1. InGaAlN3 (space group P3m1): DFT-LDA (remark: doubtful: it includes the strain energy of another functional's geometry) energy of formation -0.81 eV per atom
2. Hf3Ru2 (space group P63/m): r2SCAN meta-GGA energy of formation -0.24 eV per atom
3. In3GaTeSe3 (space group Pm): r²SCAN+D3(BJ) energy of formation -0.58 eV per atom
4. Ba2Ge2O5S (space group Pmm2): MACE-MPA-0 (machine-learned potential) energy of formation -1.90 eV per atom
5. ordered Zr<sub>0.25</sub>Ti<sub>0.75</sub>O<sub>2</sub> (space group C222, orthorhombic): GGA-PBEsol energy of formation -3.19 eV per atom
6. platinum monoboride (PtB) (space group P6<sub>3</sub>/mmc, hexagonal): PET-OMAD-S (machine-learned potential) energy of formation 0.11 eV per atom
7. MgZn4O5 (space group R-3m): DFT-LDA (remark: doubtful: it includes the strain energy of another functional's geometry) energy of formation -1.79 eV per atom
8. Ag<sub>2</sub>TaNbO<sub>6</sub> (space group R-3, rhombohedral): GGA-PBE (remark: doubtful: it includes the strain energy of another functional's geometry) energy of formation -1.89 eV per atom
9. Ti<sub>4</sub>AlC<sub>2</sub>Sn (space group P-6m2, hexagonal): r2SCAN meta-GGA (remark: doubtful: it includes the strain energy of another functional's geometry) energy of formation -0.81 eV per atom
10. InGa<sub>2</sub>Bi<sub>3</sub> (space group P3m1, trigonal): optB88-vdW energy of formation 0.02 eV per atom
11. HgSnCO (space group R3m, rhombohedral): SevenNet-l3i5 (machine-learned potential) energy of formation 0.11 eV per atom
12. BaLaAu10 (space group Pmmm): PET-MAD-S 1.6 (machine-learned potential) energy of formation -0.41 eV per atom
13. Hf3SiO8 (space group Cmmm), Pmmm order: SevenNet-0 (machine-learned potential) energy of formation -3.25 eV per atom
14. HfZr2TiSi8 (space group Amm2): GGA-PBEsol energy of formation -0.70 eV per atom
15. FeCoNi<sub>2</sub> (space group I-4m2, tetragonal): MACE-MPA-0 (machine-learned potential) energy of formation -0.03 eV per atom
16. Pb3HfTi2O9 (space group P4/mmm): GGA-PBE (remark: doubtful: it includes the strain energy of another functional's geometry) energy of formation -2.34 eV per atom
17. SnGeCO (space group R3m, rhombohedral): GGA-PBEsol energy of formation -0.01 eV per atom
18. EuNd<sub>2</sub>Mn<sub>11</sub>B<sub>4</sub> (space group P6/mmm, hexagonal): PBE+U energy of formation -0.07 eV per atom
19. LFP (LiFePO<sub>4</sub>) (space group Fdd2, orthorhombic), spins ferromagnetic: GGA-PBE energy of formation -1.89 eV per atom [experiment: LiFePO4 (Pnma): formation enthalpy -1616 kJ/mol (high-temperature drop calorimetry)]
20. AlGaP2 (space group P3m1): vdW-DF-cx (remark: doubtful: it includes the strain energy of another functional's geometry) energy of formation -0.49 eV per atom
21. Co3IrSi4 (space group R3): LAK (remark: doubtful: it includes the strain energy of another functional's geometry) energy of formation -0.32 eV per atom
22. MgGeN2 (space group R3m): GGA-PBE energy of formation -0.33 eV per atom
23. GeSi<sub>5</sub>C<sub>6</sub> (space group P3m1, trigonal): DFT-LDA (remark: doubtful: it includes the strain energy of another functional's geometry) energy of formation -0.13 eV per atom
24. elpasolite CLLB (space group Fm-3m, cubic): SCAN (remark: doubtful: it includes the strain energy of another functional's geometry) energy of formation -2.22 eV per atom
25. Ru3Si (space group Fm-3m): GGA-PBE energy of formation 0.04 eV per atom
26. bismuth niobate (BiNbO<sub>4</sub>) (space group I-4m2, tetragonal): GGA-PBE energy of formation -2.02 eV per atom
27. In<sub>2</sub>CO (space group R3m, rhombohedral): WC (remark: doubtful: it includes the strain energy of another functional's geometry) energy of formation -0.07 eV per atom
28. CsTlI3 (space group Pm-3m): PBE+D3(BJ) energy of formation -1.12 eV per atom
29. PtNiSi (space group F-43m): PET-OMat-S (machine-learned potential) energy of formation -0.18 eV per atom
30. Li<sub>2</sub>CuN (space group P3m1, trigonal): GGA-PBEsol energy of formation -0.22 eV per atom
31. ZnS (space group P3m1): PBE+D3(BJ) (remark: doubtful: it includes the strain energy of another functional's geometry) energy of formation -0.91 eV per atom [experiment: ZnS (phase not stated): formation enthalpy -205.6 kJ/mol (298 K)]
32. CrTiHfN<sub>3</sub> (space group P3m1, trigonal): GGA-PBEsol energy of formation -1.49 eV per atom